Simulation summary

Within PBE, TaNb2P3 (P3m1) is found to have a density of states within about 0.4 eV of the Fermi level of 0.534 states/eV per atom.
Within r2SCAN+rVV10, V6GeSi (Pm-3) (+2.4% uniaxial strain along [001]) is found to have a density of states within about 0.2 eV of the Fermi level of 1.238 states/eV per atom.
MgZn5S6 (Cm) (+1% uniaxial strain along [001]) was studied in PBE, where its calculated band gap equals 2.17 eV.
Within PBE, InSc2B3N6 (Amm2) is found to have a density of 4.044 g/cm³, a mean distance to the nearest neighbour of 1.580 Å, a lattice constant a of 4.520 Å, a lattice constant b of 5.179 Å, a lattice constant c of 11.27 Å and a mean distance from the B site to its 6 nearest neighbours of 2.169 Å.
Within vdW-DF-cx, Al2NP (R3m) is found to have a lowest optical phonon at the zone centre (negative if imaginary) of 146.3 cm⁻¹.
Within HSE06@PBE, hexagonal GeSb4Te7 (P-3m1) (+1% biaxial strain in the (0001) plane) (remark: doubtful: the step to a band edge, which was taken from another method's bands, may not hold here) is found to have a calculated smallest direct gap of 0.256 eV.
Within PBEsol, LaRbS2 (R-3m) (uniaxial [0001] strain of +1.6%) is found to have a lattice constant a of 4.251 Å, a lattice constant c of 23.00 Å, a density of 3.994 g/cm³, a mean distance to the nearest neighbour of 3.008 Å, a shortest distance from Rb to its first shell of neighbours of 3.372 Å and a longest distance from Rb to its first shell of neighbours of 3.372 Å. In experiments on unstrained LaRbS2 (α-NaFeO2 type, R-3m), a = 4.292, c = 22.89 Å (X-ray diffraction).
α-Co was studied in PBEsol, where its volume equals 10.3 Å³ per atom. As measured, Co (P63/mmc) has a volume of 11.08 Å³/atom (diffraction).
W3NbS7Se (P3m1) (+2% uniaxial deformation along [1-100], cell otherwise fixed) was studied in PBE+D3(BJ), where its mean distance to the nearest neighbour equals 2.434 Å, its shortest distance from S to its first shell of neighbours equals 2.411 Å and its longest distance from S to its first shell of neighbours equals 2.458 Å.
Ti2Mo2Si3Ge (Pm) (under biaxial strain of +1% in the (001) plane, other dimensions fixed) was studied in PET-OMAD-S (machine-learned potential), where its energy relative to the unstrained cell equals 2.494 meV/atom and its mean in-plane stress, positive in tension equals 2.622 GPa.
Within GW (G₀W₀@PBE), zinc-blende GaAs (+1% (110) biaxial strain) is found to have a calculated band gap of 0.79 eV. Measurements on unstrained GaAs (cubic, F-43m) find a band gap of 1.4 eV (298 K).
NbZrHf2S8 (P-3m1) (-3% (0001) biaxial strain) was studied in PBE+D3(BJ), where its density of states within about 0.4 eV of the Fermi level equals 0.204 states/eV per atom, its energy relative to the unstrained cell equals 21.92 meV/atom and its mean in-plane stress, positive in tension equals -5.807 GPa.
Within PBEsol, Sn2InCuP4 (I-4) (uniaxial [001] strain of +1.2%) (remark: doubtful: the gap is so narrow that the bands may be crossed or inverted) is found to have a calculated band gap of 0.14 eV.
Within MACE-MPA-0 (machine-learned potential), Ga2AlSb3 (P3m1) is found to have a bulk modulus of 51 GPa.
Mo2W2SeTe7 (P3m1) (+1% (0001) biaxial strain) was studied in rev-vdW-DF2, where its volume equals 25.3 Å³ per atom.
Within PET-OMAD-S (machine-learned potential), stannite SnCdCu2Se4 (-0.8% (001) biaxial strain) (remark: without LO-TO splitting) is found to have a highest zone-center phonon of 223 cm⁻¹.
In2AlAs3 (C2221) was studied in PBE (remark: doubtful: it includes the strain energy of another functional's geometry), where its energy relative to the I-4m2 order equals -9.097 meV/atom.
Ca2BiTaO6 (P21/c) was studied in PBE, where its formation energy equals -2.42 eV per atom.
SnPbAg2Te4 (I-4) (-0.8% (001) biaxial strain) was studied in PBEsol, where its energy relative to the unstrained cell equals 0.388 meV/atom and its mean in-plane stress, positive in tension equals -0.215 GPa.
Within MACE-MPA-0 (machine-learned potential), Al2TiLaO6 (P4/nbm) is found to have a lowest optical phonon at the zone centre (negative if imaginary) of -291.9 cm⁻¹.
AlB2-type NbB2 (P6/mmm) (uniaxial [0001] strain of +2%) was studied in LDA, where its density of states within about 0.2 eV of the Fermi level equals 0.350 states/eV per atom, its mean Fermi velocity equals 8.196 10⁵ m/s, its energy relative to the unstrained cell equals 4.070 meV/atom and its uniaxial stress, positive in tension equals 6.992 GPa.
Within PBEsol, Sn2HfS6 (C2/m) (at a pressure of 6 GPa) is found to have a calculated band gap of 0.00 eV.
Al4Mo (Immm) (at a pressure of 2 GPa) was studied in PBEsol, where its lattice constant a equals 4.246 Å, its lattice constant b equals 5.513 Å, its lattice constant c equals 7.360 Å, its density equals 3.930 g/cm³, its mean distance to the nearest neighbour equals 2.512 Å and its mean distance from the Al site to its 7 nearest neighbours equals 2.643 Å. When Al4Mo (Cm) at ambient pressure is measured, the density is 4.287 g/cm³ (X-ray).
W4S5Se3 (P3m1) was studied in PBE+D3(BJ), where its lattice constant a equals 3.198 Å, its lattice constant c equals 24.74 Å, its density equals 8.581 g/cm³, its mean distance to the nearest neighbour equals 2.441 Å, its shortest distance from Se to its first shell of neighbours equals 2.526 Å and its longest distance from Se to its first shell of neighbours equals 2.527 Å.